Computed values

rVV10 gives C2H8CdN2O4Te2 [P21/c] (at 8 GPa) an electron effective mass m* of 1.05 mₑ.
PET-OMat-S (machine-learned potential) gives HfZr6In [Amm2] a volume per atom of 22.9 Å³ per atom.
PBEsol predicts that Y3CoZn2 [P4/mmm] (at a pressure of 1 GPa) has a calculated band gap Eg of 0.00 eV.
HSE06 predicts that barium zirconate (BaZrO3) [P21/m] (using the BaTiO3 cell parameters) has a mean nearest-neighbour (NN) spacing of 2.065 Å and an average distance from the Zr site to its 5 nearest neighbors of 2.006 Å.
HSE12 predicts that scandium dioxide (ScO2) [C2/m] (+2.4% biaxial strain parallel to (001)) has a calculated direct band gap of 6.029 eV, an orientationally averaged effective hole mass (harmonic average) of 1.525 mₑ, an E_strained − E_unstrained of 11.49 meV atom⁻¹ and an average in-plane stress (tensile positive) of 7.047 GPa.
MACE-MPA-0+D3(BJ) (machine-learned potential) predicts that H6SeSBr2 [R3m] (-0.5% biaxial strain parallel to (0001)) has a volume per atom of 17.1 Å³ per atom.
PET-OMat-S (machine-learned potential) gives Pt2Ni2Ge3Si [Pm] (remark: without LO-TO splitting) a highest phonon wavenumber at q = 0 (without LO–TO splitting) of 330 cm^-1.
rev-vdW-DF2 predicts that VSnPtS6 [Cm] has a formation energy per atom of -0.60 eV atom⁻¹.
HSE06 predicts that RbAuF6 [R-3] has a unit-cell parameter a of 7.800 Å, a length of lattice vector c of 7.743 Å and a ρ of 4.841 g/cm³. In the lab, it shows a = 7.638 Å (powder X-ray diffraction).
MACE-MPA-0 (machine-learned potential) gives FePtCu2 [I-4m2] a bulk modulus B of 178 GPa.
HSE06 predicts that ScRuSn5 [P4/mmm] has a lowest zone-center optical phonon frequency (negative if imaginary) of -61.29 cm^-1.
BLYP gives corundum-type indium(III) oxide [R-3c] (strained +2.25% in shear between [1-100] and [11-20]) (remark: doubtful) an orientationally averaged effective hole mass (harmonic average) of 1.636 mₑ.
BEEF-vdW predicts that HfTiN [P4/nmm] has a volume per atom of 13.8 Å³ per atom.
HSE06+D3 predicts that C4H11NO2Te [Pmn21] has a calculated direct band gap of 4.354 eV and an orientationally averaged effective hole mass (harmonic average) of 1.440 mₑ.
rVV10 predicts that C4H12Ag2N4O8Pt [P21/c] (at a pressure of 1 GPa) has a volume per atom of 9.9 Å³ per atom. Experimentally, C4H12Ag2N4O8Pt (P21/c) at ambient pressure has a volume of 10.39 Å³/atom (120 K, diffraction).
rev-vdW-DF2 predicts that Sn4S4SeTe3 [P3m1] (+1% biaxial strain parallel to (0001)) has a density of states N(E) averaged over approximately EF ± 0.4 eV of 0.363 states/eV per atom, an E_strained − E_unstrained of 1.597 meV atom⁻¹ and an average in-plane stress (tensile positive) of 0.954 GPa.
PBEsol predicts that Mg3Hg3Se5Te [P3m1] has a unit-cell parameter a of 4.335 Å, a length of lattice vector c of 21.05 Å, a ρ of 5.803 g/cm³ and a mean nearest-neighbour (NN) spacing of 2.623 Å.
PBEsol gives HfCoGa2 [Cmcm] (+2% biaxial strain parallel to (100)) a volume per atom of 15.0 Å³ per atom. Experimentally, unstrained HfCoGa2 (I4mm) has a volume of 15.17 Å³/atom (diffraction).
PBEsol predicts that Mn3AuN [P-4m2] (-1.5% biaxial strain parallel to (110)) has a density of states N(E) averaged over approximately EF ± 0.4 eV of 0.874 states/eV per atom, a largest local magnetic moment (spin contribution) of 2.879 μB, an E_strained − E_unstrained of 4.567 meV atom⁻¹ and an average in-plane stress (tensile positive) of -4.244 GPa.
HSE06 predicts that CoTeI [P21/m] has a calculated band gap Eg of 1.03 eV.
PBEsol gives HfTiNi [Pnma] a bulk modulus B of 149 GPa.
HSE06 gives PtPd2NiGe4 [Pm] (+1.5% uniaxial strain along [001]) a calculated band gap Eg of 0.00 eV.
HISS predicts that LaAu4Al3 [P4/mmm] (on the lattice of LaAu4Ga3) has a calculated band gap Eg of 0.00 eV.
PBEsol predicts that Tl3GaAlSb5 [Imm2] has a formation energy per atom of 0.08 eV atom⁻¹.
r2SCAN gives Ca2IrInO6 [C2/m] (on the lattice of Sr2IrInO6) a density of states N(E) averaged over approximately EF ± 0.2 eV of 0.422 states/eV per atom, a spin polarisation near the Fermi level of -99.95 % and a largest local magnetic moment (spin contribution) of 1.168 μB.
PBEsol predicts that Hf3W [Immm] has a vt (polycrystal) of 1.969 km s⁻¹ and an elastic Debye temperature θD of 242.2 K.
HSE06 gives Ta3C2 [Cmcm] a formation energy per atom of -0.57 eV atom⁻¹.
HSE06 predicts that HgIn2O4 [Fd-3m] has a ρ of 8.218 g/cm³, a mean nearest-neighbour (NN) spacing of 2.196 Å, a unit-cell parameter a of 9.279 Å and an average distance from the Hg site to its 4 nearest neighbors of 2.256 Å.
PBEsol predicts that HgCd4Se5 [I-4] (remark: without LO-TO splitting) has a highest phonon wavenumber at q = 0 (without LO–TO splitting) of 191 cm^-1.
HSE06+D3 gives C4H6N4O3S2 [P-1] (at 3 GPa) a calculated band gap Eg of 4.30 eV.
MACE-MPA-0 (machine-learned potential) gives Y4AuCd [P4/mmm] a bulk modulus B of 52 GPa.
r2SCAN gives Ta2NbMo5 [I4/mmm] a calculated band gap Eg of 0.00 eV.